Calculated properties

CsCl-type DyAl by PET-OMat-S (machine-learned potential) (remark: without LO-TO splitting) -> ω_max(Γ) 215 cm^-1
dhcp Cu by PBE (remark: without LO-TO splitting) -> ω_max(Γ) 240 cm^-1
CdPtF6 in R-3m by SevenNet-0 (machine-learned potential) (remark: without LO-TO splitting) -> ω_max(Γ) 579 cm^-1
2H-SiC, +1.5% biaxial strain parallel to (0001) by non-SCC DFTB (tight binding) (remark: without LO-TO splitting) -> ω_max(Γ) 755 cm^-1; vs expt.: unstrained SiC (3-layer polytype, F-43m): highest zone-centre phonon = 795 cm⁻¹ (Raman)
Li2TaSbO6 in R3 by PBEsol (remark: without LO-TO splitting) -> ω_max(Γ) 841 cm^-1
TiO2(B), at p = 4 GPa by GFN1-xTB (tight binding) (remark: without LO-TO splitting) -> ω_max(Γ) 775 cm^-1; vs expt.: TiO2 (C2/m): highest zone-centre phonon = 857 cm⁻¹ (nanostructure, Raman spectroscopy)
orthorhombic cadmium zinc selenide CdZn3Se4 in Amm2 by PBEsol (remark: without LO-TO splitting) -> ω_max(Γ) 228 cm^-1
CsTiOSe in Pmm2 by SevenNet-0 (machine-learned potential) (remark: without LO-TO splitting) -> ω_max(Γ) 412 cm^-1
cubic vanadium nickel silicide VNiSi in F-43m by MACE-MPA-0 (machine-learned potential) (remark: without LO-TO splitting) -> ω_max(Γ) 309 cm^-1
orthorhombic cadmium zinc oxide CdZn3O4 in Amm2 by WC (remark: without LO-TO splitting) -> ω_max(Γ) 593 cm^-1
NiAs-type SnCu in P63/mmc, -1.5% strain applied along the [0001] axis by PBEsol (remark: without LO-TO splitting) -> ω_max(Γ) 254 cm^-1
orthorhombic Na2Ag8Te3Se3 in Pmm2 by MACE-MPA-0 (machine-learned potential) (remark: without LO-TO splitting) -> ω_max(Γ) 134 cm^-1
tetragonal GeSi2 in I-4m2, +1% strain applied along the [001] axis by PET-OMAD-S (machine-learned potential) (remark: without LO-TO splitting) -> ω_max(Γ) 471 cm^-1
beta-PbF2 by BLYP (remark: without LO-TO splitting) -> ω_max(Γ) 241 cm^-1; vs expt.: highest zone-centre phonon = 257 cm⁻¹ (300 K, Raman scattering)
WMo in Cmmm, +1.5% uniaxial strain along [001] by PBE (remark: without LO-TO splitting) -> ω_max(Γ) 233 cm^-1
ZrO2 in P42/nmc, +1% uniaxial strain along [100] by PBEsol (remark: without LO-TO splitting) -> ω_max(Γ) 640 cm^-1; vs expt.: unstrained ZrO2 (tetragonal, P42/nmc): highest zone-centre phonon = 648 cm⁻¹ (powder, Raman spectroscopy)
rhombohedral Si3Ge3N8 in R3 by PET-MAD-S 1.6 (machine-learned potential) (remark: without LO-TO splitting) -> ω_max(Γ) 917 cm^-1
orthorhombic Sn2Si3Ge5 in Imm2 by GFN1-xTB (tight binding) (remark: without LO-TO splitting) -> ω_max(Γ) 351 cm^-1
tetragonal gallium aluminum nitride GaAl2N3 in I-4m2 by PET-MAD-S 1.6 (machine-learned potential) (remark: without LO-TO splitting) -> ω_max(Γ) 783 cm^-1
tetragonal rubidium indium copper nitride RbInCuN2 in P-4m2 by SevenNet-0 (machine-learned potential) (remark: without LO-TO splitting) -> ω_max(Γ) 464 cm^-1
zinc-blende InP, +0.8% strain applied along the [001] axis by PBE+D3(BJ) (remark: without LO-TO splitting) -> ω_max(Γ) 296 cm^-1; vs expt.: unstrained InP (zincblende, F-43m): highest zone-centre phonon = 308.2 cm⁻¹ (4.2 K, quoted from earlier work)
potarite (PdHg), +4.5% biaxial strain parallel to (001) by r²SCAN (remark: without LO-TO splitting) -> ω_max(Γ) 146 cm^-1
Sr6N2PSb in P4/mmm by PBEsol (remark: without LO-TO splitting) -> ω_max(Γ) 433 cm^-1
trigonal aluminum indium gallium oxide AlInGa2O6 in P-3m1 by PBEsol (remark: without LO-TO splitting) -> ω_max(Γ) 677 cm^-1
orthorhombic SiGe in Ama2, +2% strain applied along the [010] axis by MACE-MPA-0 (machine-learned potential) (remark: without LO-TO splitting) -> ω_max(Γ) 393 cm^-1; vs expt.: Si0.5Ge0.5 (diamond-type random alloy, Fd-3m): highest zone-centre phonon = 490 cm⁻¹ (film, 300 K, Raman scattering)
cubic Mg-Ir-Al compound MgIr2Al in Fm-3m by PBEsol (remark: without LO-TO splitting) -> ω_max(Γ) 368 cm^-1
orthorhombic C in Fmmm, -1% strain applied along the [100] axis by rev-vdW-DF2 (remark: without LO-TO splitting) -> ω_max(Γ) 1582 cm^-1; vs expt.: C (Fmmm): highest zone-centre phonon = 1584 cm⁻¹ (nanostructure, Raman)
cubic lithium oxide Li2O in Fm-3m, +3.6% (001) biaxial strain, out-of-plane dimension fixed by SevenNet-l3i5 (machine-learned potential) (remark: without LO-TO splitting) -> ω_max(Γ) 491 cm^-1; vs expt.: unstrained Li2O (antifluorite, Fm-3m): highest zone-centre phonon = 520 cm⁻¹ (powder, Raman spectroscopy)
TiS2 in P-3m1 by optB88-vdW (remark: without LO-TO splitting) -> ω_max(Γ) 358 cm^-1
tetragonal indium aluminum antimonide In2AlSb3 in I-4m2, +1% (001) biaxial strain, out-of-plane dimension fixed by r²SCAN (remark: without LO-TO splitting) -> ω_max(Γ) 302 cm^-1
wurtzite ZnTe in P63mc by PBEsol (remark: without LO-TO splitting) -> ω_max(Γ) 184 cm^-1; vs expt.: ZnTe (zinc blende, F-43m): highest zone-centre phonon = 177 cm⁻¹ (single crystal, 300 K, off-resonance Raman)
rhombohedral aluminum gallium selenide AlGaSe3 in R32 by MACE-MPA-0 (machine-learned potential) (remark: without LO-TO splitting) -> ω_max(Γ) 265 cm^-1